DFT results

## Ag2CuMnO4 (space group C2/m, no. 12)
r2SCAN+U results
mean atomic volume: 12.1 Å³/atom

## Cs2Sr(CO3)2 (space group R-3m)
rev-vdW-DF2 results
mean atomic volume: 17.1 Å³/atom

## YNiC2 (space group Amm2, no. 38)
r2SCAN meta-GGA results
mean atomic volume: 12.1 Å³/atom

## LiCrMo2O8 (space group P-1)
r2SCAN+U results
mean atomic volume: 13.0 Å³/atom

## Sr3MgO (space group Pm-3m, no. 221)
r2SCAN meta-GGA results
mean atomic volume: 29.9 Å³/atom

## Ag2BeSiTe4 (space group I-42m, no. 121)
HSEsol results
mean atomic volume: 27.3 Å³/atom

## Y5Bi4Se (space group R-3m, no. 166)
r2SCAN+rVV10 results
mean atomic volume: 29.6 Å³/atom

## K3NdSb2O6 (space group P-3m1)
r2SCAN meta-GGA results
mean atomic volume: 19.6 Å³/atom

## TbDy2Ru (space group Pnma, no. 62)
r2SCAN meta-GGA results
mean atomic volume: 26.4 Å³/atom

## KCoO2 (space group P4/nmm, no. 129)
r2SCAN meta-GGA results
mean atomic volume: 14.2 Å³/atom
expt.: volume = 14.36 Å³/atom (diffraction)

## SrZrF6 (space group Cmme)
r2SCAN meta-GGA results
mean atomic volume: 13.8 Å³/atom

## CaGeSe2 (space group Pm)
r2SCAN+rVV10 results
mean atomic volume: 25.1 Å³/atom

## PtTe2 (space group P-3m1)
r2SCAN meta-GGA results
mean atomic volume: 26.0 Å³/atom
expt.: volume = 24.43 Å³/atom (diffraction)

## Na8Sn (space group I4/mmm, no. 139)
r2SCAN meta-GGA results
mean atomic volume: 33.1 Å³/atom

## Ba4Ir3O10 (space group Cmce)
r2SCAN meta-GGA results
mean atomic volume: 14.9 Å³/atom
expt.: volume = 14.98 Å³/atom (diffraction)

## Zr2Au (space group C2/m, no. 12)
r2SCAN meta-GGA results
mean atomic volume: 21.0 Å³/atom
expt.: Zr2Au (I4/mmm): volume = 20.52 Å³/atom (diffraction)

## Bi2GeS4 (space group R3m, no. 160)
r2SCAN+rVV10 results
mean atomic volume: 24.6 Å³/atom

## ZnPt3O6 (space group Cmmm, no. 65)
r2SCAN meta-GGA results
mean atomic volume: 11.2 Å³/atom

## In2MoO6 (space group P321, no. 150)
r2SCAN+rVV10 results
mean atomic volume: 12.1 Å³/atom

## Li3Pd2Ga3 (space group R3m)
r2SCAN meta-GGA results
mean atomic volume: 14.0 Å³/atom

## BaTi2Nb2O6 (space group P4/mmm)
HSE06 hybrid DFT results
mean atomic volume: 12.4 Å³/atom

## zinc indate (space group P4_122, no. 91)
r2SCAN meta-GGA results
mean atomic volume: 12.6 Å³/atom

## NpPd8 (space group I4/mmm, no. 139)
r2SCAN meta-GGA results
mean atomic volume: 16.0 Å³/atom

## Sr2Ti6O11N2 (space group C2/m)
r2SCANh results
mean atomic volume: 12.3 Å³/atom